First-principles data

- ordered Ba0.5Sr0.5TiO3 (space group #123), +1% [001] uniaxial strain: GW (G₀W₀@PBE) calculated band gap 3.16 eV; vs experiment: Ba0.5Sr0.5TiO3 (alloy, Pm-3m): band gap = 3.46 eV (film, optical absorption edge)